IrO2 (P42/mnm), plane: (0 0 1), along: 1 1 0 by r²SCAN → τ_ideal 42.8 GPa, shear strain corresponding to the ideal shear strength 40 %
TaCo6Ni (P4/mmm), double counting: fixed, bands: pbesol, kelvin: 600 by PBEsol+DMFT at 600 K with a fixed double counting, paramagnetic → energy gap from paramagnetic DMFT 0.0 eV, DMFT quasiparticle mass enhancement m*/m_b 2.01, γ_DMFT per f.u. 101.8 mJ/(mol K²), largest long-lived local moment along one axis in paramagnetic DMFT 1.03 μB, largest instantaneous local magnetic moment along one axis from DMFT 1.69 μB
orthorhombic Fe₂BiSbO₆ (Cmc2₁, No. 36) by r²SCAN → bulk modulus 68 GPa
tetragonal IrScH₃ (P4/mbm, No. 127) by r²SCAN → volume 8.9 Å^3/atom
monoclinic In₂Te₃ (Cc, No. 9), gap: G0W0, wavelength: 589, thickness: 500 by r²SCAN+rVV10 with independent particles and G0W0's gap, at long wavelengths → n(0) (IPA) 2.96, long-wavelength birefringence in the independent-particle approximation 0.045
orthorhombic ZnBaSb₂Te₅ (Cmcm, No. 63) by HSEsol → theoretical minimum vertical gap between the valence and conduction bands 0.99 eV, theoretical energy gap including spin-orbit interaction 0.76 eV, density ρ 5.28 g/cm³, energy above the lowest-energy combination of other phases 109 meV atom⁻¹
BaTa4Ni4 (Cmme), no spin by r²SCAN → formation energy -0.15 eV/atom
C14 Be₂Fe by r²SCAN → maximum local magnetic moment 2.39 μB, volume magnetization μ_0M 0.96 T, absolute value of the spin polarization at E_F 2 %, FM stabilisation energy against the most favourable competing order 122 meV per magnetic atom [observed: saturation moment per atom 0.6467 μB (5 K, magnetization)]
tetragonal Al₂Pd₂Ba (I4/mmm, No. 139) by r²SCAN → volume 22.0 Å^3/atom
La3AgO5 (P21/m) by r²SCAN → formation energy -3.07 eV/atom
rhombohedral NbCuO₃ (R3c, No. 161) by r²SCAN+U → bulk modulus 171 GPa
triclinic Be₂Cu₂GeO₅ (P1̄, No. 2) by r²SCAN → density ρ 4.70 g/cm³, energy above the lowest-energy combination of other phases 136 meV atom⁻¹, crystal binding energy relative to isolated atoms 5.11 eV/atom
orthorhombic WPdO₄ (Cmcm, No. 63), no spin by r²SCANh → formation energy -1.55 eV/atom
Co2Pd5PbSeS (I4mm), double counting: fixed, bands: pbesol, kelvin: 600 by PBEsol+DMFT at 600 K with a fixed double counting, paramagnetic → energy gap from paramagnetic DMFT 0.0 eV, DMFT quasiparticle mass enhancement m*/m_b 1.68, γ_DMFT per f.u. 37.1 mJ/(mol K²), largest long-lived local moment along one axis in paramagnetic DMFT 0.57 μB, largest instantaneous local magnetic moment along one axis from DMFT 1.54 μB
monoclinic Ni₂CoMn₂Si (C2/m, No. 12) by r²SCAN → formation energy -0.34 eV/atom
FeAlRh2O6 (Pmma) by r²SCAN+U → formation energy -1.76 eV/atom
cubic Be₇SiB₂C₂ (Fd3̄m, No. 227) by HSE06 → theoretical minimum vertical gap between the valence and conduction bands 0.94 eV
rhombohedral Pd₂TlO₃ (R3̄m, No. 166) by r²SCAN → net magnetization 0.00 Bohr magnetons per atom
orthorhombic Sn₂InCo (Imma, No. 74) by r²SCAN → formation energy 0.08 eV/atom
orthorhombic TiO₄C (Imma, No. 74) by r²SCAN+rVV10 → density ρ 2.91 g/cm³, energy above the lowest-energy combination of other phases 53 meV atom⁻¹, crystal binding energy relative to isolated atoms 6.33 eV/atom
orthorhombic RuAuCa₂O₆ (100) surface (Imma, No. 74) by r²SCAN (remark: may be polar) → surface energy 1.07 J/m2
orthorhombic Ca₂GaC₂N₅ (Pmmn, No. 59) by r²SCAN → net magnetization 0.00 Bohr magnetons per atom
orthorhombic Sn₃Hf (Cmmm, No. 65) by r²SCAN → formation energy -0.14 eV/atom
triclinic Fe₃O₃(OH)₃·H₂O (P1, No. 1) by r²SCAN+U+rVV10 → density ρ 3.96 g/cm³, energy above the lowest-energy combination of other phases 21 meV atom⁻¹